Computed values

orthorhombic CsRbTe2 [Pmc21] by LAK (remark: doubtful: it includes the strain energy of another functional's geometry) => E_f -1.02 eV/atom
monoclinic K4H2ClBr [P2/m], +1.5% isotropic strain within the (001) plane by PBEsol+D3 => volume 27.8 Å³ per atom
CoPt3 [Pm-3m], +2.4% shear strain between [110] and [001] by GGA-PBEsol => mean density of states in a window of roughly ±0.2 eV centred on EF 1.368 states/eV per atom, average vF 3.221 10⁵ m/s, degree of spin polarisation around EF -39.33 %, max. atomic spin moment ms 1.941 μB, E_strain 3.403 meV/atom, shear component of the stress tensor 3.226 GPa; vs experimental value: unstrained CoPt3 (Pm-3m): ordered moment = 1.64 μB (for Co, polarized neutron diffraction)
PbCdSSe [P63mc] by GGA-PBEsol => calculated electronic band gap 1.13 eV
rhombohedral Hg4SSeTe2 [R-3m], external pressure of 1.5 GPa by HSE => volume 24.5 Å³ per atom
tetragonal CaCu2Zn2B [P4/mmm] by r²SCAN => E_f -0.07 eV/atom
tetragonal MgAg2Cu [I4/mmm] by vdW-DF3-opt1 => volume 15.7 Å³ per atom
trigonal SrPb2S3 [P-3m1], constrained to the SrPb2Se3 lattice by r²SCAN => calculated electronic band gap 1.66 eV
orthorhombic Al2PAs [Pmc21] by GGA-PBEsol => calculated electronic band gap 1.57 eV
tetragonal Cs4GaI5 [I4] by r²SCAN => lowest optical phonon frequency at Γ (imaginary shown as negative) 17.74 cm-1, mean high-frequency relative permittivity 2.986, directionally averaged long-wavelength refractive index 1.728, Δn (ne − no) -0.031
hexagonal LaY3 [P-6m2], constrained to the LaSc3 lattice by HSE => calculated electronic band gap 0.00 eV
tetragonal PdGe (palladium monogermanide) [P4/nmm] by BLYP => volume 17.5 Å³ per atom; vs experimental value: PdGe (Pnma): volume = 15.75 Å³/atom (diffraction)